First-principles data

| Crystal | Symmetry | System | Theory | Remark | Calculated largest spacing between adjacent energy levels near the Fermi level [eV] | Calculated HOMO-LUMO gap [eV] | measured |
|---|---|---|---|---|---|---|---|
| Mg3S2Se | P-3m1 | - | HSE | - | 2.992 | 2.992 | - |
| layered LCO | R-3m | - | RPBE | - | 1.186 | 1.186 | - |
| Li3As | P6/mmm | neutral Li vacancy (6-fold site), 32-atom cell | PBE+D3(BJ) | doubtful: the moment doesn't fit the electron count, so bands are partly filled on this k-mesh | 0.885 | 0.000 | - |
| 2H-LiNbS<sub>2</sub> | - | - | HSE06@PBE | - | 1.097 | 1.097 | - |
| ordered Ge<sub>0.25</sub>Si<sub>0.75</sub> | R3m, no. 160 | carbon-on-germanium substitution (site 2 of 4), 1 in 12 | PBEsol0 | - | 1.685 | 1.685 | - |
| PbTiO3 | Cmm2 | under -0.5% of biaxial strain in the (110) plane | optB88-vdW | - | 1.738 | 1.738 | - |
| BiSb<sub>3</sub>Te<sub>6</sub> | Cm, no. 8 | cadmium-on-antimony substitution (site 3 of 3), 1 in 9 | vdW-DF-C09 | - | 0.418 | 0.000 | undoped BiSb3Te6 (alloy, R-3m): band gap 0.17 eV (FTIR absorption edge) |
| α-quartz SiO2 | P3221 | - | WC | - | 5.868 | 5.868 | band gap 9.0 eV (quartz, approximate) |
| Lu<sub>2</sub>O<sub>3</sub> | Ia-3, no. 206 | neutral oxygen-site vacancy, 40-atom cell | HSE | - | 3.317 | 2.114 | undoped Lu2O3 (Ia-3): band gap 5.5 eV (optical edge) |
| ordered In<sub>0.5</sub>Ga<sub>0.5</sub>N | P3m1, no. 156 | - | GGA-PBEsol | - | 0.302 | 0.302 | In0.5Ga0.5N (alloy, wurtzite, P63mc): band gap 1.75 eV (film, 295 K, optical absorption) |
| Zr<sub>2</sub>Sn<sub>2</sub>S<sub>7</sub>Se | P3m1, no. 156 | gallium-on-tin substitution (site 2 of 2), 1 in 6 | PBE+D3(BJ) | - | 0.382 | 0.000 | - |
| Si<sub>2</sub>GeN<sub>4</sub> | P2<sub>1</sub>/m, no. 11 | - | PBEsol+D3(BJ) | - | 3.620 | 3.620 | - |
| sinoite (Si<sub>2</sub>N<sub>2</sub>O) | - | - | HSE06@PBE | - | 6.503 | 6.503 | - |
| ordered Mo<sub>0.5</sub>W<sub>0.5</sub>Se<sub>2</sub> | P-3m1, no. 164 | neutral antisite tungsten on the molybdenum sublattice, 36-atom cell | HSE06@PBE | - | 1.377 | 1.377 | Mo0.5W0.5Se2 (monolayer, P63/mmc): optical gap 1.63 eV (monolayer, 12 K, photoluminescence) |
| CdInAlO<sub>4</sub> | R3m, no. 160 | neutral oxygen-site vacancy (site 1 of 4), 28-atom cell | HSE06@PBE | - | 1.970 | 1.970 | - |
| W<sub>2</sub>Mo<sub>2</sub>Se<sub>7</sub>Te | P3m1, no. 156 | - | B3LYP | - | 1.593 | 1.593 | - |